[PBE0] Cs2PbF6 (space group P-3m1), P = 6 GPa: computed energy band gap = 6.75 eV
[HSE] 2H-BaNiO3 (space group P63/mmc), -0.75% biaxial strain in the (10-10) plane: computed energy band gap = 3.18 eV
[HSE] Zr2ZnAl (space group P4/mmm): computed energy band gap = 0.00 eV
[rev-vdW-DF2] SrIn2I4 (space group C2/m), (010) plane strained biaxially by -1.6%: computed energy band gap = 2.26 eV
[r²SCAN] CaHfN2 (space group I41/amd): computed energy band gap = 0.50 eV
[HSE] LiH (space group R3m): computed energy band gap = 4.18 eV
[HSE] alpha-TeO2 (space group P41212): computed energy band gap = 4.14 eV [measured: band gap 3.58 eV (powder, 295 K, diffuse reflectance)]
[PBEsol+D3(BJ)] AsOF (space group Cc): computed energy band gap = 3.52 eV
[HSE] ordered In0.5Al0.5Ge (space group P4/mmm), at the lattice parameters of InAlSn2 (remark: doubtful: it relaxed to a cell whose proportions differ from the given one's by over 8%): computed energy band gap = 0.00 eV
[r2SCAN+D4] In2S3 (space group R-3c), (10-10) biaxial strain, ε∥ = +1%, ε⊥ = 0: computed energy band gap = 0.92 eV [measured: unstrained In2S3 (β, I41/amd): band gap 2.0 eV (direct)]
[HSE] La2NiGa (space group Amm2), at the lattice parameters of La2PtGa: computed energy band gap = 0.00 eV
[optB88-vdW] In2AuBi3 (space group Cm): computed energy band gap = 0.00 eV
[MS-B86bl] ordered Mg0.5Zn0.5S (space group Pmmn): computed energy band gap = 1.42 eV
[r2SCAN+SOC] WPt5 (space group P-62m), +3% strain along [1-100], no Poisson relaxation: computed energy band gap = 0.00 eV
[rSCAN] HfZn2Sb (space group I-4m2): computed energy band gap = 0.00 eV
[GGA-PBEsol] AgIn (space group C2/m): computed energy band gap = 0.00 eV
[r2SCAN+rVV10] Ag2ZnPbTe4 (space group I-42m): computed energy band gap = 0.00 eV
[GGA-PBEsol] Rb2CaI3Cl (space group Immm): computed energy band gap = 3.85 eV
[QSGW] H8PNF2 (space group F-43m): computed energy band gap = 10.44 eV
[MVS] Ga2At3 (space group I41/amd): computed energy band gap = 0.00 eV
[r2SCAN+rVV10] CMo2 (space group P-3m1), +0.75% biaxial strain in the (10-10) plane: computed energy band gap = 0.00 eV [measured: unstrained MoC0.5 (alloy, β, hexagonal, P63/mmc): band gap 0 eV (a metal, no gap)]
[HISS+SOC] modderite (CoAs): computed energy band gap = 0.00 eV [measured: band gap 0 eV (a metal, no gap)]
[HSE] In2GaN3 (space group P-3m1), uniaxially strained by -0.75% along [0001]: computed energy band gap = 1.51 eV
[rev-vdW-DF2] Sc3Ru2Ni (space group Cmmm): computed energy band gap = 0.00 eV
[PBEsol+SOC] Pt3Rh (space group P-6m2): computed energy band gap = 0.00 eV
[HISS] BeCdSn2SbAs3 (space group Cm), (001) plane strained biaxially by -1.2%: computed energy band gap = 0.43 eV
[SCAN] Al3NP2 (space group P3m1), P = 10 GPa: computed energy band gap = 0.61 eV
[GGA-PBEsol] ZrCo2P2 (space group P-3m1), P = 3 GPa: computed energy band gap = 0.00 eV
[LAK] ScZrTi2Sb2 (space group I4mm): computed energy band gap = 0.00 eV
[HSE] TlSbF6 (space group R-3): computed energy band gap = 6.23 eV
[r2SCANh+SOC] RbAg2YCl6 (space group R-3): computed energy band gap = 4.56 eV
[r²SCAN] CdZn4S5 (space group R3m): computed energy band gap = 2.12 eV [measured: CdZn4S5 (alloy, F-43m): band gap 3.25 eV (film, 190 nm, optical absorption)]